First-principles data

Q: What does QSGW with the vertex give for Sr2GaNbO6 [Fm-3m, no. 225]?
A: The vertex-corrected QSGW band gap is 6.06 eV and the minimum vertical gap Eg,dir at the vertex-corrected QSGW level is 6.06 eV.
In experiments on Sr2GaNbO6 (I4/m), the band gap is 3.8 eV (powder, diffuse reflectance).

Q: What does QSGW with the vertex give for zinc-blende BeTe?
A: The vertex-corrected QSGW band gap is 3.31 eV and the minimum vertical gap Eg,dir at the vertex-corrected QSGW level is 5.12 eV.
When it is measured, the band gap is 2.8 eV (indirect) and the smallest direct gap is 4.1 eV (298 K).

Task: estimate the QSGW with the vertex result for BaPbF6 [R-3].
Answer: vertex-corrected QSGW band gap 8.51 eV and minimum vertical gap Eg,dir at the vertex-corrected QSGW level 8.89 eV

Q: What does QSGW with the vertex give for ZrNH [F-43m]?
A: The vertex-corrected QSGW band gap is 2.80 eV and the minimum vertical gap Eg,dir at the vertex-corrected QSGW level is 3.02 eV.

Q: What does QSGW with the vertex give for MgNbRuIn [F-43m, no. 216]?
A: The vertex-corrected QSGW band gap is 0.68 eV and the minimum vertical gap Eg,dir at the vertex-corrected QSGW level is 1.15 eV.